DFT results

Compound	Space group	experimental value	Theory	Remark	Volume [A^3/atom]
ZrW2O8	P-3m1	ZrW2O8 (P213): volume = 17.44 Å³/atom (diffraction)	r²SCAN+rVV10	doubtful: it relaxed to a cell whose proportions differ from the given one's by over 8%	15.1